Computed values

Task: estimate the HISS+SOC result for the (1 0 0) facet of lanthanum platinum gold silicide (LaPtAuSi2) (space group P4/nmm) (8.6 Å thick film).
Answer: mean density of states in a window of roughly ±0.2 eV centred on E_F 0.414 states/eV per atom

Q: What does HSE06 give for magnesium substituting for cadmium (MgCd) in wurtz-stannite Ag2CdSiS4 (1/4 substitution)?
A: The calculated widest gap in the density of states around E_F is 2.337 eV and the calculated energy gap between occupied and unoccupied states is 2.337 eV.
Measurements on undoped Ag2CdSiS4 (Pmn21) find a band gap of 2.56 eV (powder, diffuse reflectance).

Task: estimate the r2SCAN result for Hf8Ti4OsRu3 (space group I4/mmm).
Answer: enthalpy of formation -0.37 eV/atom

Task: estimate the MACE-MPA-0 (machine-learned potential) result for a neutral bromine-site vacancy (VBr) in CuFeCl3Br (space group P1) (vs. pure elements, 24 atoms/cell).
Answer: E_f 1.43 eV

Task: estimate the AM05 result for Li4SO3H4 (space group Pm) (remark: doubtful: the cell and its end members may not have kept one structure).
Answer: ΔH_mix relative to LiOH (Ama2) and LiSH (Ama2) 29.34 meV per atom

Task: estimate the BEEF-vdW result for a neutral O vacancy (site 2 of 3) in V3O7 (space group Pmmn) (40-atom cell, V-rich) (remark: doubtful: it includes the strain energy of another functional's geometry).
Answer: E_f -0.84 eV

Q: What does PBEsol give for GaAlBSb3 (space group Imm2)?
A: The isotropic shear modulus μ (Hill approximation) is 36.23 GPa, the Hill Young's modulus E_H is 91.45 GPa, the Poisson's ratio (Voigt–Reuss–Hill average) is 0.262, the polycrystalline longitudinal elastic wave velocity v_l is 4.624 km s⁻¹, the shear sound speed (polycrystalline) is 2.625 km s⁻¹ and the Debye temperature derived from elastic moduli is 297.6 K.

Task: estimate the PBEsol result for neutral antisite palladium on the silver sublattice (PdAg) in Nb-Pd-Ag compound NbPd9Ag2 (space group P4/mmm) (vs. pure elements, 24 atoms/cell).
Answer: E_f -0.07 eV